First-principles data

We ran GAM on Mg₂Zn₂STe₃ (R3m) and found that its mean atomic volume is 31 Å3/atom.

We ran PBEsol on the Au-In compound AuIn₂ (Pnma) (ε_biax = +2% in the (010) plane) and found that its mean atomic volume is 22 Å3/atom. Experimentally, unstrained AuIn2 (Fm-3m) has a volume of 22.91 Å³/atom (diffraction).